Calculated properties

According to LAK, ScInGaN3 in Cm ((100) biaxial strain, ε = +1.6%) has a calculated minimum direct energy gap of 2.104 eV.
According to LAK, HfSn3O8 in P2/m has a calculated minimum direct energy gap of 2.589 eV.
According to MACE-MPA-0 (machine-learned potential), CoAgAl2 in P4/mmm (uniaxial [001] strain of +1%) (remark: without LO-TO splitting) has a highest Γ-point phonon frequency of 338 cm⁻¹.
At the WC level, Ruddlesden-Popper Sr2SnO4 in I4/mmm (+2% biaxial strain in the (001) plane) shows a mh* (harmonic average over directions) of 1.367 m_e, a ΔE vs. the undeformed cell of 7.941 meV/atom and a mean in-plane stress σ∥ (positive = tensile) of 4.024 GPa.
At the PBE+D3(BJ) level, SnPtS2Se2 in Pm (+4.5% biaxial strain in (001), no Poisson relaxation) shows an average nearest-neighbor distance of 2.591 Å, a shortest Pt–neighbor distance in the first coordination shell of 2.487 Å and a distance from platinum to the furthest atom in its first coordination sphere of 2.544 Å.
At the r²SCAN level, Ti5Se4 in I4/m (+1.5% biaxial strain in the (001) plane, other dimensions held) shows a N(E) within ~0.2 eV of EF of 0.754 states/eV per atom, a ΔE vs. the undeformed cell of 5.551 meV/atom and a mean in-plane stress σ∥ (positive = tensile) of 3.042 GPa.
According to BLYP, In3GaBN5 in R3m (remark: doubtful: it includes the strain energy of another functional's geometry) has an E_f of 0.05 eV per atom.
At the GGA-PBEsol level, LuNi2Si2 in I4/mmm (-3% biaxial strain in the (001) plane) (remark: without LO-TO splitting) shows a highest Γ-point phonon frequency of 443 cm⁻¹.
According to PET-OMAD-S (machine-learned potential), ZrTiN2 in R-3m has a total-energy difference E − E_P-6m2 of -75.39 meV/atom.
According to GGA-PBEsol, HfW2NbO8 in P2/m has a cell length a of 4.919 Å, a unit-cell parameter b of 2.881 Å, a c of 9.832 Å, a calculated density of 9.144 g/cm^3, an average nearest-neighbor distance of 1.993 Å and a β angle of the conventional unit cell of 90.90 degrees.
According to GGA-PBEsol, CdSO4 in I-4 has a lowest optical-branch frequency at the BZ center (negative for an imaginary mode) of 69.65 cm⁻¹, an average high-frequency dielectric constant of 2.399, a zero-frequency electronic refractive index (directional average) of 1.549 and an optical anisotropy Δn (ne − no) of 0.010.
According to GGA-PBEsol, BaSrZr2O6 in Pmm2 (-3% uniaxial strain along [100], other dimensions held) has a calculated band gap of 3.31 eV.
At the GGA-PBEsol level, ordered SnHf0.5Zr0.5O3 in P4/mmm shows an E_f of -2.40 eV per atom.
Experiment gives unstrained GeO2 (rutile, P42/mnm) a band gap of 4.68 eV (10 K, optical absorption). According to GW (G₀W₀@PBEsol), rutile GeO2 in P42/mnm (+1% biaxial strain in the (001) plane) has a calculated band gap of 3.54 eV.
According to MACE-MPA-0 (machine-learned potential), N-phase NaNbO3 has a Hill shear modulus of 40.14 GPa, a Young's modulus (Voigt–Reuss–Hill average) of 105.8 GPa, a total-energy difference E − E_R-3 of 7.54 meV/atom, a Poisson's ratio (Voigt–Reuss–Hill average) of 0.319, an isotropic aggregate VP of 5.907 km/s and a shear sound speed (polycrystalline) of 3.049 km/s.
According to SevenNet-l3i5 (machine-learned potential), YAl2GaO6 in R3 has an E_f of -2.78 eV per atom.
At the GGA-PBEsol level, PbMg2Se3 in P-3m1 shows a volume per atom of 22.9 Å3/atom.
At the GGA-PBE level, Sr2HfRuO6 in P4/mmm (at a pressure of 5 GPa) shows a volumetric change of -2.779 %.
At the LAK level, MgPtO2 in R-3m shows a calculated band gap of 0.00 eV.
At the GGA-PBE level, Ti2ZrMoC4 in C2/m (-1% biaxial strain in the (001) plane) shows a N(E) within ~0.2 eV of EF of 0.343 states/eV per atom, a ΔE vs. the undeformed cell of 4.202 meV/atom and a mean in-plane stress σ∥ (positive = tensile) of -6.013 GPa.
Experimentally, Cu (Fm-3m) has a volume of 11.83 Å³/atom (diffraction). According to rev-vdW-DF2, Cu has a volume per atom of 11.7 Å3/atom.
According to GGA-PBE, Sr2SnTiO6 in I4/m has a volume per atom of 13.0 Å3/atom.
According to GGA-PBE, HfW2N3 in P-3m1 has a calculated density of 15.16 g/cm^3, an average nearest-neighbor distance of 2.183 Å, a cell length a of 3.082 Å, a c of 7.829 Å and a mean bond length between the W site and its 6 nearest neighbours of 2.208 Å.
At the PET-OMAD-S (machine-learned potential) level, CdHgTe2 in Pmc21 (+3.6% uniaxial strain along [100]) shows a ΔE vs. the undeformed cell of 4.406 meV/atom and a uniaxial stress (tension positive) of 1.149 GPa.
At the HSE06@PBE level, Mg2ZnO3 in P-6m2 (uniaxial [1-100] strain of +1.2%) shows a calculated band gap of 3.52 eV.
According to rev-vdW-DF2, MoReTe4 in C2/m (+1.2% uniaxial strain along [010]) (remark: doubtful) has a ΔE vs. the undeformed cell of 0.911 meV/atom.
According to GGA-PBEsol, K4CdP2 in R-3m (on the lattice of K4ZnP2) has a lowest optical-branch frequency at the BZ center (negative for an imaginary mode) of 45.59 cm⁻¹.
Experiment gives MnCO3 (R-3c) an ordered moment of 5 μB (calcite, for Mn). At the GGA-PBE level, rhodochrosite (MnCO3) in R-3c shows a maximum atom-resolved spin moment of 4.495 μB.
At the LDA level, TaWSe2S2 in P3m1 shows a N(E) within ~0.2 eV of EF of 0.429 states/eV per atom.
In experiments on unstrained AlSb (F-43m), the highest zone-centre phonon is 319 cm⁻¹ (infrared reststrahlen reflectivity). According to MACE-MPA-0 (machine-learned potential), AlSb (in the GaSb lattice) (remark: without LO-TO splitting) has a highest Γ-point phonon frequency of 276 cm⁻¹.
At the PET-MAD-S 1.6 (machine-learned potential) level, NbW2Mo3 in C2/m shows an E_f of -0.03 eV per atom.
At the r²SCAN level, K2Co2O3 in P21/c shows a maximum atom-resolved spin moment of 2.490 μB.